HSE06 run on Ca₂TiSnPN₃ (space group Pm), (001) biaxial strain, ε = -1.2% finished: calculated bandgap = 0.71 eV
PET-OMAD-S (machine-learned potential) run on Li₂Sn₃GeTe₆ (space group C2/m) finished: modulus of rigidity (Hill average) = 24.84 GPa, isotropic Young's modulus in the Voigt–Reuss–Hill (VRH) scheme = 62.49 GPa, Poisson's ratio (Voigt–Reuss–Hill average) = 0.258, polycrystalline longitudinal sound velocity = 3.495 km/s, speed of sound (shear waves, polycrystal) = 1.996 km/s, Debye temperature (elastic) = 220.6 K
EAM (force field) run on MgNi2 (space group Pnma) finished: average volume per atom = 15.3 Å3/atom [lab value: MgNi2 (P63/mmc): volume 13.29 Å³/atom (diffraction)]
r2SCAN run on In₃NAs₂ (space group P3m1), at 4 GPa finished: electronic DOS in a window of about ±0.4 eV centered on the Fermi energy = 0.100 states/eV per atom
r2SCAN+D3(BJ) run on ZrTeSe4 (space group C2/m), -3% biaxial strain in the (100) plane finished: average volume per atom = 25.7 Å3/atom
PBEsol run on NiAl₃ (space group P6₃/mmc) finished: average volume per atom = 14.2 Å3/atom
WC run on TaMoSi₂C₄ (space group P3m1), at 2 GPa finished: electronic DOS in a window of about ±0.2 eV centered on the Fermi energy = 0.399 states/eV per atom
PBEsol run on B2PAs (space group P3m1) finished: calculated smallest direct gap = 2.381 eV
PBEsol run on RuCuF₆ (space group P3̄1c) finished: lowest ω_opt(Γ) (< 0 if imaginary) = 63.27 cm^-1
HSE06+D3 run on GeCl3F3Si (space group C2/m), at 1 GPa finished: average electron effective mass = 0.79 mₑ
PBEsol run on MnNF (space group Pmn21) (remark: doubtful: it relaxed to a cell whose proportions differ from the given one's by over 8%) finished: calculated bandgap = 0.00 eV
rVV10 run on Sb2AsS2 (space group C2/m) finished: average volume per atom = 25.7 Å3/atom [lab value: volume 24.04 Å³/atom (diffraction)]